{"compound": "CsYS₄", "space_group": "No. 125", "method": "r²SCAN+rVV10", "mass per unit volume [g/cc]": 3.84, "energy relative to competing phases [meV per atom]": 2, "cohesion energy [eV atom⁻¹]": 4.38}
{"compound": "Na₃CrO₄", "space_group": "No. 121", "method": "DFT-r2SCAN", "highest magnetic moment on any atom [Bohr magnetons]": 0.76, "magnetization [T]": 0.10, "E(lowest non-FM order) − E(FM) [meV per magnetic atom]": 0.0}
{"compound": "ZnGaSbTe", "space_group": "P3m1", "method": "r²SCAN+rVV10", "mean atomic volume [Å3/atom]": 28.4}
{"compound": "Ba₄Fe₃ZrO₁₂", "space_group": "No. 204", "method": "DFT-PBE", "formation energy from the elements [eV atom⁻¹]": -2.26}
{"compound": "Mn₆Fe₃Ga", "space_group": "No. 109", "method": "DFT-r2SCAN", "net magnetization [μB/atom]": 0.00}
{"compound": "Cu₂GeTe₃", "space_group": "No. 44", "method": "r²SCAN+rVV10", "B0 [GPa]": 58}
{"compound": "CeLu", "space_group": "R-3m", "method": "DFT-r2SCAN", "remark": "the magnetic order is undecided", "highest magnetic moment on any atom [Bohr magnetons]": 0.83, "magnetization [T]": 0.00, "absolute spin polarisation at the Fermi level [%]": 0.0, "E(lowest non-FM order) − E(FM) [meV per magnetic atom]": -4}
{"compound": "HgXe", "space_group": "Pm-3m", "method": "a fit to the RPA's screening (on r²SCAN's bands)", "screening parameter [Å⁻¹]": 1.12}
{"compound": "tetragonal Mn₂Sb", "expt.": "formation enthalpy -7.8 kcal/mol (298 K)", "method": "DFT-PBE", "formation energy from the elements [eV atom⁻¹]": 0.07}
{"compound": "SrBiSbO₆", "space_group": "No. 149", "method": "DFT-r2SCAN", "calculated lowest direct bandgap [eV]": 2.48}
{"compound": "K₂CuFeF₆", "space_group": "No. 139", "method": "DFT-r2SCAN", "highest magnetic moment on any atom [Bohr magnetons]": 3.68, "magnetization [T]": 0.00, "absolute spin polarisation at the Fermi level [%]": 0.0, "E(lowest non-FM order) − E(FM) [meV per magnetic atom]": -69}
{"compound": "EuGe", "space_group": "No. 123", "method": "DFT-PBE", "mass per unit volume [g/cc]": 7.49, "energy relative to competing phases [meV per atom]": 149, "cohesion energy [eV atom⁻¹]": 3.42, "DOS(EF) [per eV per atom]": 0.75}
{"compound": "NaMnSi₂O₆", "space_group": "No. 15", "system": "element: Na", "method": "r²SCAN+U", "calculated energy gap Eg of the sodium-filled host [eV]": 3.13}
{"compound": "V₂Zn₄O", "space_group": "No. 164", "method": "DFT-HSE06", "calculated band gap [eV]": 0.00}
{"compound": "MnReCl6", "space_group": "R3", "system": "transition: Curie", "method": "r²SCAN+U fit to orders, mean field", "MFA Curie temperature from a fit to different magnetic orderings [K]": 237}
{"compound": "Lu₂NiMnO₆", "space_group": "No. 14", "expt.": "saturation moment per atom 0.52 μB (2.5 K, magnetometry)", "method": "r²SCAN+U", "highest magnetic moment on any atom [Bohr magnetons]": 2.70, "magnetization [T]": 0.55, "E(lowest non-FM order) − E(FM) [meV per magnetic atom]": 4}
{"compound": "Rb₅I₄Br", "space_group": "No. 187", "method": "DFT-HSE06", "calculated band gap [eV]": 4.79}
{"compound": "RbCuFeF₇", "space_group": "No. 5", "method": "r²SCAN+U", "mean atomic volume [Å3/atom]": 13.9}
{"compound": "NaRh₆Zn₄Sn", "space_group": "No. 139", "method": "DFT-r2SCAN", "modulus of elasticity in shear [GPa]": 76.9, "elastic modulus [GPa]": 200}
{"compound": "Ga₄SiTe₄", "space_group": "No. 82", "method": "DFT-r2SCAN", "net magnetization [μB/atom]": 0.00}
{"compound": "TlVF4", "space_group": "P4/mbm", "method": "r²SCAN+U", "mean atomic volume [Å3/atom]": 15.3}
{"compound": "KCuMn₂F₆", "space_group": "No. 155", "method": "DFT-r2SCAN", "net magnetization [μB/atom]": 0.00}
{"compound": "Ta₅OsB₄", "space_group": "No. 83", "system": "non-spin-polarized", "method": "DFT-PBE", "mass per unit volume [g/cc]": 15.30, "cohesion energy [eV atom⁻¹]": 8.05, "DOS(EF) [per eV per atom]": 0.39}
{"compound": "ScPt₂Al", "space_group": "No. 225", "method": "DFT-r2SCAN", "net magnetization [μB/atom]": 0.00}
{"compound": "cubic quadruple perovskite CaMn₇O₁₂", "method": "r²SCAN+rVV10", "highest magnetic moment on any atom [Bohr magnetons]": 3.37, "magnetization [T]": 1.59, "absolute spin polarisation at the Fermi level [%]": 100, "E(lowest non-FM order) − E(FM) [meV per magnetic atom]": 29}
{"compound": "Cs₃CoS₃", "space_group": "No. 15", "method": "DFT-r2SCAN", "net magnetization [μB/atom]": 0.00}
{"compound": "wurtzite-stannite Ag₂ZnGeS₄", "method": "DFT-r2SCAN", "net magnetization [μB/atom]": 0.00}
{"compound": "MgB₂C₂", "space_group": "No. 44", "method": "DFT-r2SCAN", "calculated band gap [eV]": 0.00}
{"compound": "LuUO₄", "space_group": "No. 127", "method": "DFT-r2SCAN", "mean atomic volume [Å3/atom]": 12.5}
{"compound": "BaNi(CO3)2", "space_group": "R-3", "method": "DFT-r2SCAN", "mass per unit volume [g/cc]": 4.29, "cohesion energy [eV atom⁻¹]": 5.79}
{"compound": "Cs₂ThF₆", "space_group": "No. 225", "method": "DFT-HSE06", "mean atomic volume [Å3/atom]": 26.1}
{"compound": "ReO2", "space_group": "Pa-3", "expt.": "ReO2 (phase not stated): formation enthalpy -432.9 kJ/mol (298 K)", "method": "DFT-PBE", "formation energy from the elements [eV atom⁻¹]": -1.11}